Benchmark for antiperovskite Sr3PbO (Pm-3m)

### Lattice constant a
| source | value | notes |
|---|---|---|
| r2SCAN | 5.167 Å | calculated |
| PBE | 5.203 Å | calculated |
| PBEsol | 5.123 Å | calculated |
| lab | 5.15 Å | diffraction |
| lab | 5.151 Å | cubic antiperovskite |

### Volume
| source | value | notes |
|---|---|---|
| PET-OMAD-S (machine-learned potential) | 26.78 Å³/atom | calculated |
| HISS+SOC | 27.1 Å³/atom | calculated |
| rSCAN | 27.66 Å³/atom | calculated |
| TM | 27.45 Å³/atom | calculated |
| HSE06 | 27.63 Å³/atom | calculated |
| r2SCAN | 27.6 Å³/atom | calculated |
| WC | 26.9 Å³/atom | calculated |
| optB88-vdW | 27.5 Å³/atom | calculated |
| LDA | 25.79 Å³/atom | calculated |
| PBEsol | 26.9 Å³/atom | calculated |
| revPBE | 29.04 Å³/atom | calculated |
| CHGNet 0.3.0 (machine-learned potential) | 28.42 Å³/atom | calculated |
| PBEsol+D3(BJ) | 25.76 Å³/atom | calculated |
| PBE | 28.19 Å³/atom | calculated |
| lab | 27.32 Å³/atom | diffraction |